scandium monochloride (space group R-3m) by vdW-DF-C09 → atomic volume 22.4 Å³/atom
ordered Sc0.5Ga0.25Al0.25N (space group R3m), at 3 GPa by DFT (LDA) → atomic volume 9.7 Å³/atom
HfNbO4 (space group R-3m), -3% biaxial strain in the (0001) plane by DFT (PBEsol) → atomic volume 10.1 Å³/atom
TaCdSbO6 (space group F-43m) by SevenNet-0+D3(BJ) (machine-learned potential) → atomic volume 13.5 Å³/atom
Pt3Co3Fe2 (space group P-4m2) by SevenNet-l3i5 (machine-learned potential) → atomic volume 12.9 Å³/atom
ordered Si0.5Ge0.25Sn0.25 (space group R3m), -1% uniaxial strain along [11-20] by GFN1-xTB (tight binding) → atomic volume 24.5 Å³/atom
ordered AlSb0.25P0.25As0.5 (space group Pm) by PET-OMat-S (machine-learned potential) → atomic volume 24.4 Å³/atom
Co6MgGe6 (space group P6/mmm), -1.5% biaxial strain in the (0001) plane by PET-OMAD-S (machine-learned potential) → atomic volume 12.4 Å³/atom; vs experiment: unstrained Co6MgGe6 (P6/mmm): volume = 13.27 Å³/atom (diffraction)